First-principles data

According to r2SCAN+D3(BJ), the (10-10) face of hafnium(III) nitride (HfN) (P6_3/mmc) (13.5 Å thin film) has a work function of 3.9 eV. As measured, HfN (Fm-3m) has a work function of 3.7 eV.
According to SOGGA, the (1 0 0) face of AgGeInO4 (I-4) (5.4 Å thin film) (remark: doubtful: it includes the strain energy of another functional's geometry) has a surface energy of 0.7 J/m2.
According to MACE-MPA-0 (machine-learned potential), the (1 0 0) face of thulium iron silicide (TmFe4Si2) (P4_2/mnm) (3.5 Å thin film) has a surface energy of 2.2 J/m2.
According to RS-DDH, a neutral Pd antisite on the In site in titanium palladium indium antimonide (Ti2Pd2InSb) (Fdd2) (24 atoms per supercell) (remark: doubtful: the moment doesn't fit the electron count, so bands are partly filled on this k-mesh) has a computed gap between filled and empty levels of 0.000 eV, a net spin moment of the cell of 2 μB and a largest spin moment on one atom of 0.530 μB.
At the rev-vdW-DF2 level, a neutral missing La atom (next to 1 Ge and 5 Se) in GeLa5Se4 (I4/m) (30 atoms per supercell) shows a density of states within about 0.4 eV of the Fermi level of 0.370 states/eV per atom.
According to HSE06 hybrid DFT, the (0 0 1) face of intermetallic Mg2PdSn2 (I4_1/amd) (14.7 Å thin film) has a density of states within about 0.2 eV of the Fermi level of 0.339 states/eV per atom.
At the BEEF-vdW level, Ba4Ru4AsP3 (I4mm) (remark: doubtful: it includes the strain energy of another functional's geometry) shows a formation energy of -0.8 eV/atom.
According to SCAN+rVV10, a Sn atom occupying an In lattice site (site 1 of 7) in As2In7Sb5 (P1) (1-in-14 replacement) has a computed gap between filled and empty levels of 0.000 eV.
According to DSH+SOC, Al2GaP2Sb (I-4m2) has a computed widest gap near the Fermi level of 1.530 eV and a computed gap between filled and empty levels of 1.530 eV.
At the DFT (PBEsol) level, a neutral O interstitial in CaMo2O4 (Cmcm) (42-atom cell, from the pure elements) shows a formation energy of -1.2 eV.
According to DFT (PBEsol), the (0 1 0) face of magnesium nickel arsenide (MgNi2As) (Cmcm) (14.4 Å thin film) has a work function of 3.7 eV.
At the SevenNet-l3i5 (machine-learned potential) level, a neutral Ti antisite on the Hf site (next to 6 C) in C2Hf3N3Ti2 (R-3m) (relative to the pure elements, supercell of 40 atoms) shows a formation energy of 0.2 eV.
According to r2SCAN+rVV10, a neutral vanadium antisite on the Sc site in scandium vanadium boride (ScV3B8) (P6/mmm) (48 atoms per supercell) has a density of states within about 0.4 eV of the Fermi level of 0.349 states/eV per atom.
At the GAM level, the (11-20) face of AlAs5B2Ga2 (R3m) (5.6 Å thin film) shows a work function of 4.9 eV.
At the HSE06 hybrid DFT level, the (11-20) face of strontium hexafluorogermanate (SrGeF6) (R-3m) (10.7 Å thin film) shows a computed band gap of 8.3 eV.
At the HSE06 hybrid DFT level, the (1 0 0) face of ordered Hg0.5Zn0.5Se (Pna2_1) (10.7 Å thin film) shows a computed band gap of 1.7 eV.
According to optPBE-vdW, CaMg8Pt4Sr2Y (Cm) has a computed band gap of 0.0 eV.
At the DFT (PBEsol) level, the (0 0 1) face of rubidium cobalt fluoride (Rb2CoF4) (I4/mmm) (13.7 Å thin film) shows a work function of 2.4 eV.
At the HSE06 hybrid DFT level, the (0 1 0) face of PdSeTe (P2_1/m) (7.8 Å thin film) shows a density of states within about 0.2 eV of the Fermi level of 0.428 states/eV per atom.
At the TM level, Hf3Ni2Si4 (C2/m) shows a density of states within about 0.4 eV of the Fermi level of 0.364 states/eV per atom.
According to r2SCAN meta-GGA, a neutral Cd antisite on the Hg site in magnesium cadmium mercury telluride (Mg3Cd2HgTe6) (P3m1) (48 atoms per supercell) has a mean outward shift of the defect site's first shell of neighbours of -0.007 Å and a largest shift of a host atom of 0.008 Å.
According to PET-OMAD-S (machine-learned potential), the (0 1 0) face of intermetallic Y2PtGa2 (C2/m) (4.3 Å thin film) has a surface energy of 1.4 J/m2.
According to r2SCAN meta-GGA, a P atom occupying an O lattice site (site 1 of 3) in γ-trititanium pentaoxide (1-in-20 replacement) has a density of states within about 0.4 eV of the Fermi level of 0.602 states/eV per atom.
At the HSE06 hybrid DFT level, a neutral Ga self-interstitial in intermetallic YGa6 (P4/nbm) (in the gallium-rich limit, using a cell of 28 atoms) (remark: doubtful: it includes the strain energy of another functional's geometry) shows a formation energy of 1.5 eV.
At the r2SCAN meta-GGA level, a neutral missing Fe atom in intermetallic FeCo2Pt (P4/mmm) (32 atoms per supercell) shows a density of states within about 0.4 eV of the Fermi level of 0.734 states/eV per atom, a spin polarisation near the Fermi level of -66.34 %, a net spin moment of the cell of 55.1 μB and a largest spin moment on one atom of 3.225 μB.
At the r2SCAN meta-GGA level, the (0 0 1) face of intermetallic In2Al (C2/c) (13.3 Å thin film) shows a surface energy of 0.5 J/m2.
At the HISS level, a B atom occupying a P lattice site in magnesium nickel phosphide (MgNiP) (P6_3/mmc) (1-in-8 replacement) shows a density of states within about 0.4 eV of the Fermi level of 0.349 states/eV per atom.
According to PET-OMat-S (machine-learned potential), a neutral Ag antisite on the Zn site in intermetallic Ag3ZnAl6 (P-3m1) (relative to the pure elements, supercell of 40 atoms) has a formation energy of -0.2 eV.
At the r2SCAN meta-GGA level, a vanadium atom occupying an Al lattice site (11-fold site) in intermetallic Pt2Al3 (P-3m1) (1-in-27 replacement) (remark: doubtful) shows a substitution energy of 1.6 eV.
At the SCAN+rVV10 level, MoIr (P4/mmm) shows a volume of 14 Å³/atom. Experiment gives MoIr (Pmma) a volume of 14.64 Å³/atom (diffraction).
At the DFT (PBEsol) level, a Ga atom occupying a Sn lattice site (site 1 of 2) in strontium calcium tin telluride (SrCaSn2Te4) (P2/m) (1-in-8 replacement) shows a substitution energy of 0.8 eV.
At the HSE06 hybrid DFT level, an ultrathin sheet of ordered GeSe0.5Te0.5 (Pmc2_1) (2L) (remark: doubtful: the cells may differ in a second way, such as a distortion that only some of them made, so their differences needn't come from the stated change) shows a computed band gap of 0.9 eV.